GaAl2P3 (space group Imm2); HSE06; calculated smallest direct gap: 2.686 eV
diamond (C), [110]–[001] shear strain: +3.6%; GW (G0W0@PBE); calculated smallest direct gap: 6.736 eV [measured: unstrained C (Fd-3m): smallest direct gap 7.3 eV (ultraviolet reflectance with Kramers-Kronig analysis)]
cubic perovskite SrZrO3; GW (G0W0@LDA); calculated smallest direct gap: 5.580 eV
ScGa2AlO6 (space group R3); r²SCAN0; calculated smallest direct gap: 7.080 eV
wurtzite AlN (space group P63mc), +2% uniaxial strain along [11-20]; PBEsol; calculated smallest direct gap: 3.910 eV [measured: unstrained AlN (adamantine, P63mc): band gap 6.2 eV (300 K)]
SnGe2S3 (space group Cm); HSE06@PBE; calculated smallest direct gap: 0.718 eV
YAl3O6 (space group R3), on the lattice of ScAl3O6; revPBE; calculated smallest direct gap: 5.634 eV
1T-SnSe2 (space group P-3m1); PBEsol0; calculated smallest direct gap: 2.006 eV [measured: smallest direct gap 1.62 eV (optical measurement)]
Pb4Sn2Ta2O13 (space group Imm2); HSE06@PBE; calculated smallest direct gap: 3.097 eV
Sc2Y2AlN5 (space group R3m); PBEsol (remark: doubtful: the gap is so narrow that the bands may be crossed or inverted); calculated smallest direct gap: 0.907 eV
CaLa2Se4 (space group I-42d); WC; calculated smallest direct gap: 1.783 eV
gamma-CuCl; GW (G0W0@PBE); calculated smallest direct gap: 1.197 eV [measured: band gap 3.4 eV]
InGaS2 (space group P3m1), on the lattice of InGaSe2; PBE+D3(BJ); calculated smallest direct gap: 0.566 eV
Sc2Ge2Se2S3 (space group P3m1), +0.5% biaxial strain in the (0001) plane; LDA; calculated smallest direct gap: 0.698 eV
Y2Zr2O7 (space group Fd-3m), -0.8% biaxial strain in the (001) plane; PBE0@PBE; calculated smallest direct gap: 5.322 eV
InTaS2Se2 (space group Pm); r2SCAN; calculated smallest direct gap: 0.551 eV
baddeleyite (ZrO2), -1% biaxial strain parallel to (010); PBE; calculated smallest direct gap: 3.663 eV [measured: unstrained ZrO2 (monoclinic, P21/c): smallest direct gap 5.3 eV (electron energy loss spectroscopy)]
ScMg2Se3F (space group P-6m2), +1.5% biaxial strain in the (0001) plane; rSCAN; calculated smallest direct gap: 1.903 eV
Zn2SSe (space group P3m1); PBE+U; calculated smallest direct gap: 1.717 eV
BaB2SnO6 (space group R-3); PW91; calculated smallest direct gap: 3.897 eV
CsRbCl2 (space group P-3m1), +1% biaxial strain parallel to (0001); GW (G0W0@PBE); calculated smallest direct gap: 7.619 eV
La2SO6 (space group C2/c), +0.8% biaxial strain parallel to (010); PBE; calculated smallest direct gap: 4.896 eV [measured: unstrained La2SO6 (monoclinic, C2/c): band gap 5.3 eV]
HfZrSnS6 (space group P3m1), +1% biaxial strain in the (0001) plane; LDA; calculated smallest direct gap: 1.285 eV
alpha-LiAlO2 (space group R-3m); mBJ; calculated smallest direct gap: 8.470 eV
w-BN (space group P63mc), under biaxial strain of +3% in the (0001) plane, other dimensions fixed; PBE0@PBE; calculated smallest direct gap: 10.15 eV [measured: BN (hexagonal layered, P63/mmc): smallest direct gap 6.36 eV (film, 300 K, photocurrent excitation spectroscopy)]
CsHgSbSe3 (space group Cmc21), -1% biaxial strain parallel to (100); PBE0@PBE; calculated smallest direct gap: 2.382 eV [measured: unstrained CsHgSbSe3 (Cmcm): band gap 1.6 eV (powder, diffuse reflectance)]
Ge3Sn3N8 (space group C2); HSE06@PBE; calculated smallest direct gap: 1.895 eV
NaBiO3 (space group R-3), using the NaNbO3 cell parameters; LDA; calculated smallest direct gap: 1.769 eV
Mg2Zn3S4Se (space group R3m), on the lattice of Cd2Zn3S4Se; HSEsol; calculated smallest direct gap: 2.599 eV
CaF2 (space group Pnma); GW (G0W0@PBE); calculated smallest direct gap: 11.09 eV [measured: CaF2 (fluorite, Fm-3m): smallest direct gap 11.7 eV (single crystal, Γ15-Γ1 interband transition, above exciton peak, reflection spectra)]
CdI2-type HfSe2, +1.5% biaxial strain parallel to (0001); r²SCAN+rVV10; calculated smallest direct gap: 1.676 eV [measured: unstrained HfSe2 (1T, P-3m1): smallest direct gap 2.02 eV (reflectivity)]
α-Ga2O3; GW (G0W0@PBE); calculated smallest direct gap: 4.303 eV [measured: smallest direct gap 5.3 eV (α (corundum))]